First-principles data

According to PET-OMat-S (machine-learned potential), rocksalt lanthanum monotelluride (Fm-3m) (biaxially strained by -1.5% in the (110) plane) has a strain energy per atom of 3.980 meV atom⁻¹ and a mean biaxial stress (tension positive) of -1.302 GPa.
According to PBE+D3(BJ), α-CaAlF5 (C2/c) has a cell volume per atom of 13.5 Å³ per atom. Measurements on CaAlF5 (C2/c) find a volume of 13.09 Å³/atom (diffraction).